Calculated properties

At the DFT-r2SCAN level, the (101) face of orthorhombic MgPa₂O₆ (No. 71) shows an ionization potential of 6.94 eV.

According to r²SCAN+rVV10, the (001) face of tetragonal K₃Mg₂F₇ (No. 139) has an ionization potential of 6.82 eV.

According to DFT-r2SCAN, the (110) face of orthorhombic Bi₃AlO₆ (No. 36) has an ionization potential of 5.56 eV.

At the DFT-r2SCAN level, the (100) face of defect chalcopyrite HgAl₂S₄ shows an ionization potential of 6.68 eV.

At the DFT-r2SCAN level, the (0001) face of trigonal Ra₅Nb₄O₁₅ (No. 164) shows an ionization potential of 4.84 eV.

According to DFT-r2SCAN, the (130) surface of BaMgO2 (Cmcm) has an ionization potential of 3.57 eV.

At the DFT-r2SCAN level, the (001) face of alpha-lead(II) orthovanadate shows an ionization potential of 5.87 eV.

According to DFT-r2SCAN, the (010) surface of NaGdI4 (P2/c) has an ionization potential of 6.50 eV.

According to DFT-r2SCAN, the (001) face of orthorhombic Ba₃Al₂N₄ (No. 52) has an ionization potential of 1.48 eV.

In the lab, the (111) surface of Cu2O (Pn-3m) shows an ionisation energy of 5.78 eV ((111) face, 90 K, 6 eV laser photoemission). At the DFT-r2SCAN level, the (111) face of cuprite red copper oxide shows an ionization potential of 4.96 eV.

At the r²SCAN+rVV10 level, the (101̄4) face of rhombohedral sodium metagallate (No. 166) shows an ionization potential of 5.46 eV.

At the DFT-r2SCAN level, the (10-14) surface of NiGe(BO3)2 (R-3) shows an ionization potential of 7.14 eV.

According to DFT-r2SCAN, the (101̄) face of monoclinic Ca₃Si₂P₄ (No. 14) has an ionization potential of 4.45 eV.

According to r²SCAN+rVV10, the (110) face of tetragonal CsCuO (No. 139) has an ionization potential of 2.28 eV.

At the DFT-r2SCAN level, the (110) face of tetragonal TiSn₄O₁₀ (No. 113) shows an ionization potential of 7.81 eV.

At the r²SCAN+U level, the (10-14) surface of rhombohedral LaFeO3 (R-3c) shows an ionization potential of 5.78 eV.

According to DFT-r2SCAN, the (013) face of monoclinic yttrium oxytungstate has an ionization potential of 6.60 eV.

According to r²SCAN+rVV10, the (0001) surface of Sb2Te3 (P-3m1) has an ionization potential of 5.12 eV.

At the DFT-r2SCAN level, the (100) surface of Ag2GeS3 (Cmc21) shows an ionization potential of 5.91 eV.

According to DFT-r2SCAN, the (010) face of orthorhombic Mg₂IrO₄ (No. 20) has an ionization potential of 4.59 eV.

According to r²SCAN+rVV10, the (102) surface of BiCuOSe (P4/nmm) has an ionization potential of 4.09 eV.

At the r²SCAN+rVV10 level, the (010) face of orthorhombic CsPrZnSe₃ (No. 63) (remark: 4f levels left out) shows an ionization potential of 3.41 eV.

At the DFT-r2SCAN level, the (100) surface of NaNbO3 (Pmc21) shows an ionization potential of 5.57 eV.

At the DFT-r2SCAN level, the (310) surface of Bi2SiO5 (Cmc21) shows an ionization potential of 6.10 eV.